{"formula": "MgCoO3", "sg": "R-3", "case": "(0001) surface, 18.0 Å film", "xc": "vdW-DF", "max. atomic spin moment m_s [μ_B]": 0.746}
{"formula": "SrMgAu2Ga2", "sg": "P-3m1", "case": "(10-10) surface, 11.6 Å film", "xc": "HSE06", "remark": "doubtful: it includes the strain energy of another functional's geometry", "surface formation energy [J m-2]": 1.1}
{"formula": "ordered Sn₀.₅Ge₀.₅O₂", "sg": "C2/m, monoclinic", "case": "neutral vacancy on the oxygen sublattice (VO) (next to 1 Ge and 2 Sn), calculated in a cell of 36 atoms", "xc": "HSE06", "average nearest-neighbor outward relaxation at the defect site [Å]": -0.024, "largest atomic shift in the host crystal [Å]": 0.208}
{"formula": "AgTaO3", "sg": "P4/mbm", "case": "(101) surface, 4.8 Å film", "xc": "PET-OMAD-S (machine-learned potential)", "surface formation energy [J m-2]": 0.6}
{"formula": "Al₂CaTe₄", "sg": "P4/nbm, tetragonal", "xc": "PBEsol", "lowest zone-center optical phonon frequency (negative if imaginary) [cm⁻¹]": 51.08}
{"formula": "tetragonal SrTiO3", "sg": "I4/mcm", "case": "Cd substituting for Ti, 1 in 8", "xc": "BEEF-vdW", "remark": "doubtful", "ΔE_sub [eV]": 9.8}
{"formula": "awaruite (FeNi₃)", "case": "palladium-on-nickel substitution (PdNi), site fraction 1/24", "xc": "PBEsol", "ΔE_sub [eV]": 0.3}
{"formula": "AgAu₂RhMg₄", "sg": "R-3m, rhombohedral", "xc": "PBEsol", "cell volume per atom [Å³/atom]": 17}
{"formula": "cubic Y₂O₃", "case": "indium-on-yttrium substitution (InY) (site 1 of 2), site fraction 1/16", "xc": "HSE06", "theoretical largest energy gap near the Fermi level [eV]": 5.140, "theoretical HOMO-LUMO energy gap ΔE_HL [eV]": 5.140, "measured": "undoped Y2O3 (cubic, Ia-3): band gap = 5.6 eV"}
{"formula": "Cu₄YP₂", "sg": "P4₂/mnm, tetragonal", "case": "neutral vacancy on the yttrium sublattice (VY), calculated in a cell of 28 atoms", "xc": "PBEsol", "average DOS within approximately ±0.4 eV of the Fermi level [states/eV per atom]": 0.253}
{"formula": "MoNbTi₆C₄", "sg": "R3m, rhombohedral", "case": "neutral vacancy on the titanium sublattice (VTi) (site 2 of 2), 24-atom cell, μ_i = μ_i(pure element)", "xc": "r²SCAN+SOC", "remark": "doubtful: it includes the strain energy of another functional's geometry", "energy of formation [eV]": 4.2}
{"formula": "Ni₃CoSc₄", "sg": "P4/mmm, tetragonal", "xc": "PET-OMat-S (machine-learned potential)", "remark": "without LO-TO splitting", "highest Γ-point phonon frequency [cm⁻¹]": 278}
{"formula": "Ag₃AuBa₈", "sg": "R-3m, rhombohedral", "case": "neutral antisite gold on the silver sublattice (AuAg), calculated in a cell of 24 atoms", "xc": "r²SCAN+D4+SOC", "average DOS within approximately ±0.4 eV of the Fermi level [states/eV per atom]": 1.011}
{"formula": "(0 0 1)-oriented Cu₂Ba₃Si₄ surface", "sg": "C2/m, monoclinic", "case": "8.7 Å thick", "xc": "WC", "average DOS within approximately ±0.2 eV of the Fermi level [states/eV per atom]": 0.736}
{"formula": "Ge", "xc": "PET-OMAD-S (machine-learned potential)", "longitudinal wave speed c_L in a polycrystal [km s⁻¹]": 4.681, "polycrystalline transverse sound velocity [km s⁻¹]": 2.731, "Debye temperature (elastic) [K]": 318.0, "measured": "longitudinal speed of sound = 5.4 km/s, transverse speed of sound = 3.207 km/s (cubic, 0 K), Debye temperature = 374 K (compiled low-temperature limit)"}
{"formula": "HfTiGe", "sg": "P31m", "case": "neutral Ge vacancy (next to 6 Hf and 3 Ti), 27-atom cell, from the pure elements", "xc": "SCAN+rVV10", "remark": "doubtful: it includes the strain energy of another functional's geometry", "energy of formation [eV]": 4.5}
{"formula": "Ge₂Si₃C₃", "sg": "Pm, monoclinic", "case": "gallium-on-germanium substitution (GaGe) (site 2 of 2), site fraction 1/8", "xc": "GFN1-xTB (tight binding)", "average DOS within approximately ±0.4 eV of the Fermi level [states/eV per atom]": 0.147}
{"formula": "(1 0 0)-oriented HfMg₂O₄ surface", "sg": "C2/m, monoclinic", "case": "21.1 Å thick", "xc": "r2SCAN", "theoretical minimum direct band gap [eV]": 4.550}
{"formula": "MgAuP", "sg": "P3m1", "xc": "r2SCAN", "average DOS within approximately ±0.4 eV of the Fermi level [states/eV per atom]": 0.186}
{"formula": "Ni2SiO4", "sg": "Fd-3m", "case": "Rh substituting for Ni, 1 in 16", "xc": "vdW-DF-C09", "net spin magnetisation per cell [μ_B]": 29, "max. atomic spin moment m_s [μ_B]": 1.538}
{"formula": "(1 1 0)-oriented rock-salt ZnO surface", "sg": "Fm-3m, cubic", "case": "6.0 Å thick", "xc": "r2SCAN", "ionization potential (IP) [eV]": 5.3, "measured": "ZnO (P63mc): ionisation energy = 7.47 eV"}
{"formula": "(11-20)-oriented SnAgSc surface", "sg": "P-6m2, hexagonal", "case": "7.0 Å thick", "xc": "WC", "remark": "doubtful: it includes the strain energy of another functional's geometry", "surface formation energy [J m-2]": 1.2}
{"formula": "(11-20)-oriented RhCr₂N surface", "sg": "R3m, rhombohedral", "case": "4.0 Å thick", "xc": "PBEsol", "work function [eV]": 4.4}
{"formula": "Zr2TiAl3", "sg": "P63/mmc", "case": "neutral Zr-on-Ti antisite, 36-atom cell, from the pure elements", "xc": "HSE06", "remark": "doubtful: it includes the strain energy of another functional's geometry", "energy of formation [eV]": 0.5}
{"formula": "HgRhF6", "sg": "R-3", "case": "neutral Hg interstitial, 32-atom cell", "xc": "r2SCAN", "net spin magnetisation per cell [μ_B]": 2, "max. atomic spin moment m_s [μ_B]": 0.374}
{"formula": "(1 0 0)-oriented WSnCdO₆ surface", "sg": "P4₂nm, tetragonal", "case": "9.7 Å thick", "xc": "r2SCAN", "ionization potential (IP) [eV]": 7.8}
{"formula": "(11-20)-oriented Al₃Ag₄ surface", "sg": "R-3m, rhombohedral", "case": "7.2 Å thick", "xc": "SCAN+rVV10", "work function [eV]": 4.2}
{"formula": "Ga₅Ti₃", "sg": "Pmmm, orthorhombic", "xc": "r²SCAN+SOC", "average DOS within approximately ±0.4 eV of the Fermi level [states/eV per atom]": 0.476}
{"formula": "HfSi₂O₆", "sg": "C2/c, monoclinic", "xc": "optB88-vdW", "remark": "doubtful: it includes the strain energy of another functional's geometry", "E_form [eV/atom]": -3.3}
{"formula": "(1 1 0)-oriented SrSbS₂I surface", "sg": "P2₁/m, monoclinic", "case": "4.2 Å thick", "xc": "SOGGA", "EA [eV]": 3.6}
{"formula": "(1 1 0)-oriented AuPtScMg surface", "sg": "F-43m, cubic", "case": "6.9 Å thick", "xc": "r²SCAN+SOC", "work function [eV]": 4.0}
{"formula": "Cd₅MgSe₂Te₄", "sg": "P3m1, trigonal", "case": "neutral vacancy on the selenium sublattice (VSe) (site 2 of 2), 36-atom cell, μ_i = μ_i(pure element)", "xc": "PBEsol", "energy of formation [eV]": 2.8}